First-principles data

VO$_{2}$(R), -1.2% [001] uniaxial strain | DFT-PBE | volume 10 Å³/atom [measured: unstrained VO2 (P42/mnm): volume = 9.77 Å³/atom (diffraction)]
LaYSc$_{2}$O$_{6}$ (P$\bar{3}$m1) | DFT-r2SCAN | electron effective mass 0.93 m_e
Hf$_{2}$Sn$_{2}$S$_{7}$Se (Cm), ε$_{biax}$ = -2% in the (001) plane | DFT-PBEsol (remark: doubtful: the gap is so narrow that the bands may be crossed or inverted) | calculated smallest direct gap 0.066 eV
Cd₂AsBr (R3m, no. 160) | optB88-vdW (remark: doubtful: the cell is unstable against strain in DFT) | elastic constant C44 5.53 GPa | Poisson's ratio (Hill average) 0.445 | longitudinal speed of sound in a polycrystal 2.717 km/s | transverse speed of sound in a polycrystal 0.853 km/s | elastic Debye temperature 92.27 K
ScInN$_{2}$ (R$\bar{3}$m), ε$_{biax}$ = +1.2% in the (0001) plane | DFT-r2SCAN | calculated smallest direct gap 2.896 eV
W$_{3}$Ag (P2/m), -2% [010] uniaxial strain | DFT-PBE | longest distance from Ag to its first shell of neighbours 3.360 Å | mean transverse strain 0.964 %
TaSi (Fm-3m) | WC | density of states within about 0.2 eV of the Fermi level 0.577 states/eV per atom | mean Fermi velocity 6.577 10⁵ m/s
NiNbSe$_{4}$, nanosheet | DFT-PBE | work function 5.0 eV
IrRuCl$_{6}$, nanosheet, -1% uniaxial strain along the shortest lattice vector | DFT-PBE | work function 5.9 eV
BaTe$_{3}$ (P$\bar{4}$2$_{1}$m), +1.2% [100] uniaxial strain | HSE06@PBE | calculated band gap 1.1 eV
Pt5NiGe2Si (Pm) | DFT-r2SCAN | density of states within about 0.2 eV of the Fermi level 0.242 states/eV per atom
calcite-type CoCO$_{3}$, uniaxially strained by +3% along [0001], zero transverse strain | DFT-HSE06 | calculated band gap 4.7 eV
SiO$_{2}$ (C2/c), ε$_{biax}$ = -0.8% in the (010) plane | DFT-PBEsol (remark: doubtful) | hole mass (harmonic mean over directions) 2.703 m_e
InBN2 (P-6m2) | optB88-vdW | lowest optical phonon at the zone centre (negative if imaginary) -500.9 cm⁻¹
HfTa2TiSi4 (Pmmm), at 20 GPa | DFT-PBEsol | density of states within about 0.2 eV of the Fermi level 0.454 states/eV per atom
TiRh$_{2}$CuAl$_{8}$ (Cmmm), uniaxially strained by +3% along [001], zero transverse strain | DFT-PBE | density of states within about 0.4 eV of the Fermi level 0.402 states/eV per atom | energy relative to the unstrained cell 9.401 meV/atom | uniaxial stress, positive in tension 5.604 GPa